We ran rVV10 on ZrSe2Br2 (C2/m) (under biaxial strain of -1.2% in the (001) plane) and found that its calculated band gap is 0.94 eV.

When scandium indium gallium nitride (ScIn2GaN4) (C2/m) is calculated with HSE06, the calculated band gap is 1.97 eV.

We ran mTASK on zirconium platinum silicide (ZrPtSi) (F-43m) and found that its calculated band gap is 1.79 eV.

When Ti6TeSe3 (Amm2) is calculated with rVV10, the calculated band gap is 0.00 eV.

Experiment gives unstrained Mn3Pt (cubic L1_2, Pm-3m) a band gap of 0 eV (metallic, no gap). When the Mn-Pt compound Mn3Pt (P63/mmc) (with the lattice vectors of Mn3Pb) is calculated with PBEsol, the calculated band gap is 0.00 eV.

When W2MoGeC4 (P3m1) (with the lattice vectors of W2MoSiC4) is calculated with HSE12s+SOC, the calculated band gap is 0.00 eV.

We ran PBE0 on half-Heusler ZrIrAs (F-43m) and found that its calculated band gap is 1.75 eV.

We ran HISS on the Ba-Sr-Mg-Ag compound BaSr5Mg2Ag4 (I4/mmm) and found that its calculated band gap is 0.00 eV.

We ran HSE06 on In5PAs3Sb (Imm2) and found that its calculated band gap is 0.35 eV.

We ran r²SCAN+rVV10 on Ge5Sn3 (R3m) and found that its calculated band gap is 0.00 eV.

We ran EV93 on Re4S5Se3 (P3m1) (with the lattice vectors of W4S5Se3) and found that its calculated band gap is 0.00 eV.

When lanthanum palladium silicide (LaPdSi) (P63/mmc) is calculated with HSE06, the calculated band gap is 0.00 eV.

When zirconium niobium carbide (ZrNb3C4) (I4/mmm) is calculated with HSE06, the calculated band gap is 0.00 eV.

We ran r²SCAN on calcium platinum gold phosphide (Ca2PtAuP2) (P-6m2) and found that its calculated band gap is 0.00 eV.

When AgZnVS2O2 (C2) is calculated with HSE06, the calculated band gap is 2.31 eV.

We ran DD-PBE0+SOC on Be2CdZn3Te6 (P3m1) and found that its calculated band gap is 1.82 eV.

When Cs2GeCl5I (I4mm) (under biaxial strain of -0.75% in the (110) plane) is calculated with HISS, the calculated band gap is 2.53 eV.

When ScAgSSe (Cm) (-3% biaxial strain in the (010) plane) is calculated with HSE06, the calculated band gap is 1.65 eV.

We ran B3LYP on In3P2Sb (I-4m2) (at a pressure of 3 GPa) and found that its calculated band gap is 1.09 eV.

When GeNb3C3Sn (Amm2) is calculated with HSE06, the calculated band gap is 0.00 eV.

When Eu2Cu2SiGe (P-6m2) (with the lattice vectors of Ca2Cu2SiGe) is calculated with PBEsol, the calculated band gap is 0.00 eV.

We ran LDA on Ga4SiGe3O14 (R-3m) and found that its calculated band gap is 1.05 eV.

When HgGa2S2Se2 (C2) is calculated with HSE06, the calculated band gap is 2.16 eV.

When cadmium zinc selenide (Cd3ZnSe4) (I-42m) is calculated with HSE06, the calculated band gap is 1.63 eV.

When HgCd3S3Se (R3m) is calculated with HSE06, the calculated band gap is 1.21 eV.

When CdHg2In3Sb3S3 (Cm) is calculated with PBEsol, the calculated band gap is 0.00 eV.

Experimentally, Pd (Fm-3m) has a band gap of 0 eV (a metal, no gap). We ran BEEF-vdW on fcc palladium and found that its calculated band gap is 0.00 eV.

We ran HSE06 on strontium aluminum oxide (SrAlO3) (Pm-3m) (+4.5% shear deformation between [110] and [001]) and found that its calculated band gap is 0.00 eV.

When CuGeNO (Pmmn) is calculated with LDA (remark: doubtful: the gap is so narrow that the bands may be crossed or inverted), the calculated band gap is 0.04 eV.

We ran LDA on rubidium potassium oxide (RbKO2) (C2/c) (+1.5% uniaxial deformation along [001]) and found that its calculated band gap is 1.94 eV.

We ran r²SCAN on B2NP (P-4m2) and found that its calculated band gap is 1.50 eV.

Experiment gives unstrained Al4C3 (R-3m) a band gap of 2.0 eV (approximate value). We ran WC on rhombohedral aluminum carbide (+2% uniaxial deformation along [11-20]) and found that its calculated band gap is 1.02 eV.